HfNiSi2 [Pmn2_1], (100) surface, 3.8 Å film
functional: DFT-PBEsol
mean NN distance: 2.386 Å
slab thickness between the outermost nuclei: 2.301 Å
minimum distance between any two atoms: 2.279 Å

kieserite-type H2MgO5Se [C2/c]
functional: DFT-PBE
hole effective mass m_h* harmonically averaged over directions: 3.140 m_e

As2CaCd2 [P-3m1], (11-20) surface, 8.9 Å film
functional: BLYP
electron affinity: 3.68 eV

Pb3Se2Te [C2/m], iodine substituting for selenium (I_Se), 1 in 10
functional: DFT-PBE
a-axis length: 7.851 Å
lattice parameter b: 13.49 Å
c-axis length: 4.507 Å
average nearest-neighbor distance at the 6-coordinate dopant site: 3.432 Å
per-atom volume change ΔV/V_0: 1.937 %

GaZr2 [I4/mcm], germanium substituting for gallium (Ge_Ga), 25% Ge
functional: SCAN
D(E) averaged from about 0.4 eV below to about 0.4 eV above E_F: 0.834 states/eV per atom

AsGa2N [Pmn2_1], (100) surface, 7.1 Å film
functional: r2SCAN+rVV10
calculated smallest direct gap: 1.673 eV

ScVSi4 [F222]
functional: vdW-DF-C09
D(E) averaged from about 0.2 eV below to about 0.2 eV above E_F: 0.431 states/eV per atom

Hf3S4Se2 [C2/m], nanosheet, 1 layer
functional: PBE+D3(BJ)
calculated band gap: 0.76 eV

W9Ge6Si10Sb2 [C2/m], far pair
functional: rev-vdW-DF2
D(E) averaged from about 0.4 eV below to about 0.4 eV above E_F: 0.255 states/eV per atom

ordered GaP0.5Sb0.5 [R3m], neutral antimony self-interstitial (Sb_i), 28-atom cell, from the pure elements
functional: PET-OMat-S (machine-learned potential)
defect formation energy: 2.57 eV

Ge4Si3 [Cm], indium substituting for germanium (In_Ge) (site 4 of 8), 1 in 24
functional: DFT-PBE
a-axis length: 6.930 Å
lattice parameter b: 4.001 Å
c-axis length: 22.92 Å
average nearest-neighbor distance at the 4-coordinate dopant site: 2.571 Å
per-atom volume change ΔV/V_0: 1.104 %

In2N3Y [Immm], (001) surface, 5.0 Å film
functional: DFT-PBE
mean NN distance: 2.345 Å
slab thickness between the outermost nuclei: 3.313 Å
minimum distance between any two atoms: 2.322 Å

SnSi3 [R3m], (11-20) surface, 6.0 Å film, hydrogen-capped
functional: DFT-PBE
ionization potential (IP): 4.81 eV

Tl2O, N substituting for O in a sheet, 11.1% N
functional: HSE06@PBE
electron affinity: 4.03 eV

ordered InTe0.5Se0.5 [R3m], nanosheet, 1 layer
functional: PBE+D3(BJ)
remark: doubtful
electron affinity: 4.16 eV

CoCuInSb [Pmn21], Hg substituting for In, 1 in 8
functional: PET-OMAD-S (machine-learned potential)
substitutional energy: 0.61 eV

ZrMoS4 [P-6m2]
functional: GFN1-xTB (tight binding)
remark: doubtful: it relaxed to a cell whose proportions differ from the given one's by over 8%
c33: 75.89 GPa
c44: 7.28 GPa

AlNbO4 [Cmc21]
functional: MACE-MPA-0 (machine-learned potential)
cell volume per atom: 12.5 Å3/atom

Cu4N4Sn [P-43m], sulfur substituting for nitrogen (S_N), 1 in 16
functional: DFT-PBE
D(E) averaged from about 0.4 eV below to about 0.4 eV above E_F: 0.725 states/eV per atom

MoSeTe [P-3m1], nanosheet, 3 layers
functional: DFT (LDA)
energy of cleavage: 0.23 J m-2

IrCoNiSi6 [I4mm], (100) surface, 5.8 Å film
functional: revPBE
remark: doubtful: it includes the strain energy of another functional's geometry
surface energy per unit area: 1.41 J m-2

MgO3Zn2 [I-4m2], neutral oxygen monovacancy (V_O) (next to 4 Zn), under -2.4% of biaxial strain in the (001) plane, 30-atom cell
functional: DFT-r2SCAN
calculated maximum gap around the Fermi energy: 2.763 eV
calculated gap between the highest occupied and lowest unoccupied levels: 2.763 eV
observed: MgO3Zn2 (alloy, P63mc): band gap 3.99 eV (film, optical transmission)

AlSe [C2/m], nanosheet, 1 layer
functional: PBE0@PBE
electron affinity: 2.86 eV

Ca4Se3S [Pm-3m]
functional: DFT-PBEsol
bulk elastic modulus: 56 GPa